Simulation summary

Task: estimate the r²SCAN+rVV10 result for PuHCl5 (C2/c).
Answer: V/N 26 Å³ per atom

Q: What does DFT (r2SCAN) give for K2LiNbO4 (P2_1/c, No. 14)?
A: The V/N is 16 Å³ per atom.

Task: estimate the DFT (r2SCAN) result for NaAs (P21/c).
Answer: V/N 23 Å³ per atom

Task: estimate the DFT (r2SCAN) result for Tc3NiP4 (Pm).
Answer: V/N 13 Å³ per atom

Task: estimate the DFT (r2SCAN) result for Sr2Zn3Ga5 (P-4m2, No. 115).
Answer: V/N 20 Å³ per atom

Task: estimate the r²SCAN+rVV10 result for C6H6O3 (P-1, No. 2).
Answer: V/N 9 Å³ per atom
In experiments on it, the volume is 9.52 Å³/atom (296 K, diffraction).

Q: What does DFT (r2SCAN) give for Mo2O3(PO4)2 (Pnma)?
A: The V/N is 13 Å³ per atom.
When it is measured, the volume is 13.79 Å³/atom (diffraction).

Q: What does r²SCAN+U give for CePu2Br8 (Cm, No. 8)?
A: The V/N is 33 Å³ per atom.

Task: estimate the r²SCAN+rVV10 result for PaHI2 (P6_3/mmc, No. 194).
Answer: V/N 27 Å³ per atom

Task: estimate the r²SCAN+rVV10 result for C11H12F3NO2 (P2_1, No. 4).
Answer: V/N 10 Å³ per atom

Task: estimate the r²SCAN+rVV10 result for C10H12F8 (P2_1/c, No. 14).
Answer: V/N 8 Å³ per atom

Task: estimate the DFT (r2SCAN) result for Ti2Zn2In (Cmmm, No. 65).
Answer: V/N 17 Å³ per atom

Task: estimate the r²SCAN+U+rVV10 result for Cs3NaMn2Cl9 (P-3m1).
Answer: V/N 27 Å³ per atom

Task: estimate the r²SCAN+U result for Ba3Mn2TaO9 (C2/m, No. 12).
Answer: V/N 13 Å³ per atom

Task: estimate the r²SCAN+rVV10 result for VF5 (P21).
Answer: V/N 13 Å³ per atom
Measurements on VF5 (Pnma) find a volume of 14.16 Å³/atom (diffraction).

Task: estimate the r²SCAN+rVV10 result for AuPuBr6 (C2/m).
Answer: V/N 31 Å³ per atom

Q: What does r²SCAN+rVV10 give for RbLi2Sb (Pmmn, No. 59)?
A: The V/N is 29 Å³ per atom.

Task: estimate the DFT (r2SCAN) result for Y13Ru2 (P-1, No. 2).
Answer: V/N 31 Å³ per atom

Task: estimate the r²SCAN+U result for BaSm2CuO5 (Pnma, No. 62).
Answer: V/N 14 Å³ per atom
As measured, it has a volume of 14.42 Å³/atom (diffraction).

Q: What does DFT (r2SCAN) give for La6AgAl (I4/mmm, No. 139)?
A: The V/N is 32 Å³ per atom.

Task: estimate the r²SCAN+U result for SrCrF5 (P212121).
Answer: V/N 13 Å³ per atom

Q: What does r²SCAN+rVV10 give for LaY2ScAs4 (P2/m, No. 10)?
A: The V/N is 25 Å³ per atom.

Task: estimate the DFT (r2SCAN) result for YMnAl11 (C2/m, No. 12).
Answer: V/N 17 Å³ per atom

Task: estimate the DFT (r2SCAN) result for NbCoGe (F-43m, No. 216).
Answer: V/N 15 Å³ per atom

Task: estimate the r²SCAN+rVV10 result for Tl2USb2S6 (P-1).
Answer: V/N 28 Å³ per atom

Q: What does DFT (r2SCAN) give for Na4Er3InO8 (R-3m, No. 166)?
A: The V/N is 13 Å³ per atom.

Q: What does DFT (r2SCAN) give for BaPt4B4 (I4/m, No. 87)?
A: The V/N is 14 Å³ per atom.

Task: estimate the DFT (r2SCAN) result for BaCuIn2Sn (I4mm, No. 107).
Answer: V/N 26 Å³ per atom

Q: What does DFT (r2SCAN) give for YMg7 (P-6m2, No. 187)?
A: The V/N is 24 Å³ per atom.

Q: What does r²SCAN+rVV10 give for LiCdIn2Br5 (Cmc2_1, No. 36)?
A: The V/N is 29 Å³ per atom.

Task: estimate the DFT (r2SCAN) result for NaAgIrCl6 (P-31c).
Answer: V/N 23 Å³ per atom

Q: What does DFT (r2SCAN) give for Rb3AuSi4 (Pmmn, No. 59)?
A: The V/N is 32 Å³ per atom.